Computed values

compound, symmetry, system, experiment, functional, remark, result
PbNi5, Cmmm, -, -, DFT-LDA, -, electronic density of states near the Fermi level (within about 0.2 eV) 1.622 states/eV per atom; max. atomic spin moment ms 0.000 μ_B
Ga3ZnBa, I4mm, -, -, r2SCAN meta-GGA, -, mass density 6.189 g/cc; mean nearest-neighbour distance 2.795 Å; cell parameter a 4.483 Å; lattice constant c 11.00 Å; d_avg (Ga site to first-shell neighbours) 2.664 Å
PtSrSb2, Cmmm, -, -, HISS, -, V/N 28 Å^3/atom
Al2BiLaO6, Imm2, +3% uniaxial deformation along [100], -, DFT (PBEsol), without LO-TO splitting, highest optical phonon frequency at Γ 717 cm-1
HgAg2GeS3Se, Cm, -, -, PET-OMat-S+D3(BJ) (machine-learned potential), -, formation energy per atom -0.2 eV atom⁻¹
MgNaP, P4/nmm, -, -, DFT (PBEsol), -, "lowest q = 0 optical phonon frequency ν_opt (minus sign if imaginary) 88.00 cm-1; κl,avg (300 K) 2.472 W/(m·K); lattice contribution to the thermal conductivity normal to the c axis at 300 K 2.802 W/(m·K); κL,c(300 K) 1.813 W/(m·K); isotopically pure lattice thermal conductivity κ_pure at 300 K, averaged over x, y and z 2.502 W/(m·K)"
magnesium telluride (MgTe), F-43m, -2% uniaxial deformation along [110], "unstrained MgTe (phase not stated): zone-centre TO phonon 235 cm⁻¹ (300 K, Raman spectroscopy)", DFT (PBEsol), without LO-TO splitting, highest optical phonon frequency at Γ 243 cm-1
alpha-quartz germanium(IV) oxide, -, +1.6% uniaxial deformation along [1-100], "unstrained GeO2 (P42/mnm): static permittivity 14.5 (single crystal, in the basal plane, infrared reflectance)", DFT (PBEsol), -, εs 6